rock-salt cadmium sulfide, +1% biaxial strain parallel to (110) by HISS (remark: without LO-TO splitting) => highest-frequency Γ mode without LO–TO splitting 128 cm-1; vs experimental value: CdS (F-43m): highest zone-centre phonon 246 cm⁻¹ (film, 4.1 nm, 100 K, in situ resonant Raman)
monoclinic TiGeO4 (P2/c, #13) by r2SCAN (remark: without LO-TO splitting) => highest-frequency Γ mode without LO–TO splitting 808 cm-1
Na2HgBi (Cmcm) by r2SCAN (remark: without LO-TO splitting) => highest-frequency Γ mode without LO–TO splitting 178 cm-1
MgCd3Zn2Se6 (P3m1), +1.6% biaxial strain in the (11-20) plane by r2SCAN (remark: without LO-TO splitting) => highest-frequency Γ mode without LO–TO splitting 304 cm-1
tetragonal Sr2GaO4 (I4/mmm, #139) by PBEsol (remark: without LO-TO splitting) => highest-frequency Γ mode without LO–TO splitting 612 cm-1
YNi2Si2 (I4/mmm) by PBEsol (remark: without LO-TO splitting) => highest-frequency Γ mode without LO–TO splitting 402 cm-1
rhombohedral Ba3Bi2 (R-3, #148) by PET-OMat-S (machine-learned potential) (remark: without LO-TO splitting) => highest-frequency Γ mode without LO–TO splitting 100 cm-1
BaCa4Cd (P4/mmm), +3% biaxial strain in the (001) plane, other dimensions held by HSEsol (remark: without LO-TO splitting) => highest-frequency Γ mode without LO–TO splitting 162 cm-1
trigonal CdPbTeO6 (P312, #149) by PBEsol (remark: without LO-TO splitting) => highest-frequency Γ mode without LO–TO splitting 641 cm-1
Sn2As2Te5 (P-3m1), +1% biaxial strain in the (0001) plane by rVV10 (remark: without LO-TO splitting) => highest-frequency Γ mode without LO–TO splitting 160 cm-1
tetragonal Co4NiPtGa6 (I4/mmm, #139), at 5 GPa by r2SCAN (remark: without LO-TO splitting) => highest-frequency Γ mode without LO–TO splitting 302 cm-1
InLaAg2 (Fm-3m) by r2SCAN (remark: without LO-TO splitting) => highest-frequency Γ mode without LO–TO splitting 131 cm-1